ZrNI in P21/c by HSE06 => calculated least direct gap 2.50 eV
LiNi2CrO4 in I4/mmm by r2SCAN+U => calculated least direct gap 2.89 eV
B2 CsH by HSE06 => calculated least direct gap 3.66 eV; vs experiment: CsH (Fm-3m): band gap 4.4 eV (at zero pressure)
Na2Ni3S4 in Fddd by HSE06 => calculated least direct gap 2.07 eV
BN in P63/mmc by HSE06 => calculated least direct gap 6.12 eV, density 1.90 g/cm³; vs experiment: density 2.2 g/cm³ (hexagonal); BN (hexagonal (layered), P63/mmc): smallest direct gap 6.42 eV (film, 300 K, photocurrent excitation spectroscopy)
InBF4 in I41/amd by HSE06 => calculated least direct gap 5.47 eV
RbNbB6O12 in R-3c by HSE06 => calculated least direct gap 5.73 eV
Ca2Te3O8 in C2/c by HSE06 => calculated least direct gap 5.01 eV, calculated band gap with spin-orbit coupling 4.98 eV, density 4.01 g/cm³, energy above competing phases 4 meV/atom
NaSnF3 in P63mc by HSE06 => calculated least direct gap 5.53 eV
Ga3Al2SbAs4 in Cm by HSE06 => calculated least direct gap 1.58 eV, calculated band gap with spin-orbit coupling 1.49 eV
Cs3RbO2 in R-3m by HSE06 => calculated least direct gap 2.15 eV
KNbB2O6 in Cc by r2SCAN+rVV10 => calculated least direct gap 3.94 eV
LiSrSb in Pnma by HSE06 => calculated least direct gap 1.19 eV, density 4.38 g/cm³, energy above competing phases -80 meV/atom
MgSb2O6 in P42/mnm by r²SCAN => calculated least direct gap 2.12 eV; vs experiment: band gap 4.05 eV (powder, UV-vis diffuse reflectance)
K2UO4 in I4/mmm by HSE06 => calculated least direct gap 4.09 eV
LiHgB3O6 in C2/m by HSE06 => calculated least direct gap 4.95 eV, calculated band gap with spin-orbit coupling 4.77 eV, density 3.50 g/cm³, energy above competing phases 48 meV/atom
Cs2HfF6 in Amm2 by HSE06 => calculated least direct gap 7.82 eV
Li2Th(CN2)3 in R-3c by HSE06 => calculated least direct gap 5.04 eV
ZnCN2 in I-42d by HSE06 => calculated least direct gap 5.34 eV
K2CaSiO4 in I-4 by LDA => calculated least direct gap 3.84 eV
Ca2HgP2 in Pmmn by HSE06 => calculated least direct gap 1.00 eV, density 4.80 g/cm³
KTiO2F in Cmcm by r2SCAN+rVV10 => calculated least direct gap 2.68 eV
rock-salt CdS in Fm-3m by HSE06+D3 => calculated least direct gap 3.11 eV, density 6.17 g/cm³, energy above competing phases 42 meV/atom; vs experiment: CdS (P63mc): band gap 2.58 eV (at 1.3 K); CdS (greenockite, hexagonal, P63mc): density 4.82 g/cm³
KNa2Sb in Fm-3m by r²SCAN => calculated least direct gap 1.44 eV; vs experiment: band gap 1.0 eV
SrCdSn2O6 in R3 by HSE06 => calculated least direct gap 3.00 eV, density 6.92 g/cm³, energy above competing phases 47 meV/atom
LiYS2 in R-3m by r2SCAN+rVV10 => calculated least direct gap 3.34 eV
TaOBr2 in C2/m by HSE06 => calculated least direct gap 1.99 eV
RbHS in P21/m by HSE06 => calculated least direct gap 4.19 eV, density 2.41 g/cm³, energy above competing phases -146 meV/atom
NaAcO2 in R-3m by HSE06 => calculated least direct gap 5.01 eV, density 6.66 g/cm³
SrCuSbOSe2 in P21/m by HSE06 => calculated least direct gap 2.06 eV
Ta2O5 in C2/m by HSE06+D3 => calculated least direct gap 4.64 eV, density 7.71 g/cm³, energy above competing phases 26 meV/atom; vs experiment: Ta2O5 (Amm2): band gap 4.0 eV (powder, diffuse reflectance); Ta2O5 (phase not stated): density 8.2 g/cm³ (printed as specific gravity)
Lu2O2S in P-3m1 by HSE06 => calculated least direct gap 4.24 eV; vs experiment: optical gap 4.48 eV (at an unstated temperature, by diffuse reflectance, on a powder)